Computed values

[r2SCAN] CdCN2 (R-3m), +1.5% biaxial strain in the (11-20) plane: V/N = 13.5 Å³ per atom; vs observed: unstrained CdCN2 (R-3m): volume = 13.10 Å³/atom (diffraction)
[PBEsol] Zn2HgAsI3 (Pm): V/N = 33.4 Å³ per atom
[HSE06] MgZr3C (Pm-3m): V/N = 19.2 Å³ per atom
[PET-OMAD-S (machine-learned potential)] InAlTe3 (R3c): V/N = 29.0 Å³ per atom
[PBEsol] VMnIrPt (Pmmm) (remark: doubtful): V/N = 13.2 Å³ per atom
[r2SCAN+rVV10] Mn3Pd2PtNi6 (C2/m): V/N = 12.4 Å³ per atom
[vdW-DF3-opt2] RbLaSTe (R3m): V/N = 34.7 Å³ per atom
[PBEsol] BaAuGa2Si (I4mm): V/N = 21.3 Å³ per atom
[WC] Nb2IrPd (P4/mmm): V/N = 15.7 Å³ per atom
[PBEsol] La2Au4ZnCd3 (C222): V/N = 22.1 Å³ per atom
[PBEsol] VHg2 (I4/mmm): V/N = 17.8 Å³ per atom
[HISS] β′-MoO3 (P21/c) (remark: doubtful): V/N = 13.8 Å³ per atom; vs observed: volume = 13.18 Å³/atom (diffraction)
[HSE06] SrCd2GeSi (Fmm2): V/N = 23.4 Å³ per atom
[r2SCAN] B8 MgTe: V/N = 26.3 Å³ per atom; vs observed: MgTe (P63mc): volume = 33.00 Å³/atom (diffraction)
[OFR2] FeSi-type PdAl: V/N = 14.2 Å³ per atom
[r2SCAN] Ti2CN4 (P-3m1): V/N = 10.5 Å³ per atom